## LaRhIn2 in Cmcm
r²SCAN results
a: 4.581 angstrom
lattice parameter b: 10.15 angstrom
unit-cell parameter c: 7.987 angstrom
experiment: a = 4.482 Å (polycrystal, X-ray diffraction, on the paper's own axes)

## Sr3VN3 in Cmcm, neutral N vacancy (site 1 of 2), 28-atom cell, from the pure elements
SevenNet-0 (machine-learned potential) results
formation enthalpy: 3.68 eV